Calculations on trigonal Ca2 O3 Sr1 (space group P-3m1, trigonal) with r2SCAN+U ΔSCF, scaled to measurement yield an estimated energy of Ce³⁺'s lowest 4f-5d absorption of 2.42 eV.
Calculations on hexagonal Al5 La9 S21 (space group P6$_{3}$, hexagonal) with r2SCAN+U ΔSCF, scaled to measurement yield an estimated energy of Ce³⁺'s lowest 4f-5d absorption of 2.79 eV.
Calculations on monoclinic Gd1 I6 K1 Na2 (space group C2, monoclinic) with r2SCAN+U ΔSCF, scaled to measurement yield an estimated energy of Ce³⁺'s lowest 4f-5d absorption of 3.18 eV.
Calculations on pseudowollastonite (CaSiO$_{3}$) (space group C2/c, monoclinic) with r2SCAN+U ΔSCF, scaled to measurement yield an estimated energy of Ce³⁺'s lowest 4f-5d absorption of 3.71 eV.
With r2SCAN+U ΔSCF, scaled to measurement, we obtain for tetragonal O5 Si1 Sr3 (space group P4/ncc, tetragonal) an estimated energy of Ce³⁺'s lowest 4f-5d absorption of 2.95 eV.
With PBEsol ΔSCF, scaled to measurement, we obtain for tetragonal YOF (space group P4/nmm) an estimated energy of Ce³⁺'s lowest 4f-5d absorption of 3.52 eV.
Calculations on Ba3SrHfO6 (space group R-3c) with PBEsol ΔSCF, scaled to measurement yield an estimated energy of Ce³⁺'s lowest 4f-5d absorption of 2.17 eV.
With r2SCAN+U ΔSCF, scaled to measurement, we obtain for cubic Gd2 O7 Sn2 (space group Fd-3m, cubic) an estimated energy of Ce³⁺'s lowest 4f-5d absorption of 3.26 eV.
With r2SCAN+U ΔSCF, scaled to measurement, we obtain for hexagonal Ca1 La4 O13 Si3 (space group P6$_{3}$, hexagonal) an estimated energy of Ce³⁺'s lowest 4f-5d absorption of 3.79 eV.
With r2SCAN+U ΔSCF, scaled to measurement, we obtain for tetragonal Ba1 Ga2 I6 (space group P4$_{2}$/m, tetragonal) an estimated energy of Ce³⁺'s lowest 4f-5d absorption of 3.14 eV.
With r2SCAN+U ΔSCF, scaled to measurement, we obtain for monoclinic Gd1 I4 Na1 (space group P2/c, monoclinic) an estimated energy of Ce³⁺'s lowest 4f-5d absorption of 3.17 eV.
With r2SCAN+U ΔSCF, scaled to measurement, we obtain for Ca2Si5N8 (space group Cc) an estimated energy of Ce³⁺'s lowest 4f-5d absorption of 3.03 eV.